DFT results

| formula | symmetry | method | theoretical smallest direct gap [eV] | expt. |
|---|---|---|---|---|
| Y2O3 | P21/m | PBE0@PBE | 5.293 | Y2O3 (bixbyite, Ia-3): band gap = 5.5 eV |
| fluorite-type silicon dioxide | Fm-3m | PBE+D3 | 1.875 | SiO2 (P42/mnm): optical gap = 8.75 eV (single crystal, 290 K, optical absorption threshold) |